Calculated properties

Calculations on face-centered cubic tungsten with GFN1-xTB (tight binding) (remark: doubtful: the cell is unstable against strain in DFT) yield a bulk modulus K of 287 GPa. As measured, W (bcc, Im-3m) has a bulk modulus of 308 GPa (earlier compression experiment). With PET-OMat-S (machine-learned potential), we obtain for Au3PdSb (P2/m) a bulk modulus K of 75 GPa. With SevenNet-l3i5 (machine-learned potential), we obtain for Al8CuCo6Pt (Pmmm) a bulk modulus K of 178 GPa. With PET-OMat-S (machine-learned potential), we obtain for Hf2WMoO8 (Cmmm) a bulk modulus K of 208 GPa.